At the HISS level, Ag2MgSc3 (No. 123) shows an electronic DOS in a window of about ±0.2 eV centered on the Fermi energy of 0.553 states/eV per atom.

According to PBEsol, InTi2Zn (No. 123) has an electronic DOS in a window of about ±0.2 eV centered on the Fermi energy of 0.989 states/eV per atom, a Fermi velocity averaged over the Fermi surface of 3.183 10⁵ m/s, a Hill-averaged shear modulus G_H of 53.36 GPa, a Young's modulus E in the Hill approximation of 138.7 GPa, an elastic stiffness c11 of 161.7 GPa and an elastic stiffness c12 of 79.32 GPa.

At the HSE06 level, Co2IrZn (No. 123) shows an electronic DOS in a window of about ±0.2 eV centered on the Fermi energy of 0.321 states/eV per atom, a spin polarization near E_F of -50.78 % and a largest local spin magnetic moment μ_spin of 2.207 Bohr magnetons.

In experiments on MnNi3 (Pm-3m), the ordered moment is 3.18 μB (for Mn, ordered alloy, average Mn moment). According to r²SCAN+SOC, L12 MnNi3 (Pm-3m) has an electronic DOS in a window of about ±0.2 eV centered on the Fermi energy of 0.480 states/eV per atom, a largest local spin magnetic moment μ_spin of 3.620 Bohr magnetons and a largest orbital moment magnitude on any atom of 0.033 Bohr magnetons.

At the PBEsol level, Nb5Zr (No. 65) (under 7.5 GPa) shows an electronic DOS in a window of about ±0.2 eV centered on the Fermi energy of 1.488 states/eV per atom.

According to LDA, BaAuIn (P-6m2) has an electronic DOS in a window of about ±0.2 eV centered on the Fermi energy of 0.618 states/eV per atom, a Fermi velocity averaged over the Fermi surface of 5.592 10⁵ m/s, a Hill-averaged shear modulus G_H of 17.51 GPa, a Young's modulus E in the Hill approximation of 46.84 GPa, an elastic stiffness c11 of 92.94 GPa and an elastic stiffness c12 of 60.13 GPa.

According to r2SCAN, Ni2P2Ti (No. 139) (with the lattice vectors of ScNi2P2) has an electronic DOS in a window of about ±0.2 eV centered on the Fermi energy of 0.415 states/eV per atom, an unscreened plasma energy averaged over polarisation directions of 2.909 eV, an in-plane Drude plasma frequency of 3.041 eV, a c-axis Drude plasma frequency of 2.623 eV, a direction-averaged ρλ of 21.62 10⁻¹⁶ Ω m² and a basal-plane resistivity scaling figure of merit (ρ_0λ) of 19.53 10⁻¹⁶ Ω m².

At the r²SCAN+rVV10 level, Al2CuMo3 (No. 10) shows an electronic DOS in a window of about ±0.2 eV centered on the Fermi energy of 0.485 states/eV per atom.

At the LDA level, CoFeRhSi (No. 216) shows an electronic DOS in a window of about ±0.2 eV centered on the Fermi energy of 1.538 states/eV per atom, a Fermi velocity averaged over the Fermi surface of 1.876 10⁵ m/s, a spin polarization near E_F of -69.74 % and a largest local spin magnetic moment μ_spin of 2.733 Bohr magnetons.

According to WC, GaNi2Sb (No. 187) (with the lattice vectors of Ni2SnSb) has an electronic DOS in a window of about ±0.2 eV centered on the Fermi energy of 0.593 states/eV per atom and a Fermi velocity averaged over the Fermi surface of 5.874 10⁵ m/s.

According to r2SCAN, AgCdY2 (No. 123) (-1.2% (001) biaxial strain) has an electronic DOS in a window of about ±0.2 eV centered on the Fermi energy of 0.751 states/eV per atom, a Fermi velocity averaged over the Fermi surface of 3.762 10⁵ m/s, a strain energy per atom of 1.210 meV atom⁻¹ and a mean in-plane stress (negative in compression) of -0.637 GPa.

According to HSE06, Al3Ca2Ge (No. 187) has an electronic DOS in a window of about ±0.2 eV centered on the Fermi energy of 0.349 states/eV per atom.

When Cr2Nb (Fd-3m) is measured, the shear modulus is 79.6 GPa (experiment quoted from Chu et al. 1995) and the Young's modulus is 220 GPa (Laves). At the r2SCAN level, C15 Cr2Nb shows an electronic DOS in a window of about ±0.2 eV centered on the Fermi energy of 1.009 states/eV per atom, a Hill-averaged shear modulus G_H of 58.26 GPa, a Young's modulus E in the Hill approximation of 162.0 GPa, an elastic stiffness c11 of 306.6 GPa, an elastic stiffness c12 of 217.0 GPa and an elastic stiffness c44 of 69.44 GPa.

At the LDA level, CdGaBiTe (R3m) shows an electronic DOS in a window of about ±0.2 eV centered on the Fermi energy of 0.035 states/eV per atom.

At the M11-L level, LaSc4 (No. 139) (uniaxial strain ∥ [001]: -1.2%) shows an electronic DOS in a window of about ±0.2 eV centered on the Fermi energy of 1.706 states/eV per atom.

According to r²SCAN+SOC, AuBaGe2Pt (No. 119) has an electronic DOS in a window of about ±0.2 eV centered on the Fermi energy of 0.523 states/eV per atom.

At the r2SCAN level, Sc5SbBi4 (Immm) shows an electronic DOS in a window of about ±0.2 eV centered on the Fermi energy of 0.157 states/eV per atom.

According to HSE06, Rh5Cd (P4/mmm) has an electronic DOS in a window of about ±0.2 eV centered on the Fermi energy of 0.851 states/eV per atom, a Hill-averaged shear modulus G_H of 111.6 GPa, a Young's modulus E in the Hill approximation of 287.7 GPa, an elastic stiffness c11 of 404.4 GPa, an elastic stiffness c12 of 120.4 GPa and an elastic stiffness c13 of 164.8 GPa.

According to AM05, BePbSb2 (No. 122) has an electronic DOS in a window of about ±0.2 eV centered on the Fermi energy of 0.144 states/eV per atom.

At the LDA level, Ru4Ti3Zr (No. 47) shows an electronic DOS in a window of about ±0.2 eV centered on the Fermi energy of 0.287 states/eV per atom.

According to rSCAN, CIr (No. 194) (with the lattice vectors of IrB) has an electronic DOS in a window of about ±0.2 eV centered on the Fermi energy of 0.752 states/eV per atom.

According to optB88-vdW, Pd3Zn (No. 187) (with the lattice vectors of Cu3Zn) has an electronic DOS in a window of about ±0.2 eV centered on the Fermi energy of 0.717 states/eV per atom and a Fermi velocity averaged over the Fermi surface of 4.765 10⁵ m/s.

According to r²SCAN+rVV10, FeB-type BMn (+2% (100) biaxial strain) has an electronic DOS in a window of about ±0.2 eV centered on the Fermi energy of 0.213 states/eV per atom, a spin polarization near E_F of -18.71 % and a largest local spin magnetic moment μ_spin of 2.236 Bohr magnetons.

At the PBEsol level, Ni2Si2Yb (No. 139) shows an electronic DOS in a window of about ±0.2 eV centered on the Fermi energy of 0.588 states/eV per atom.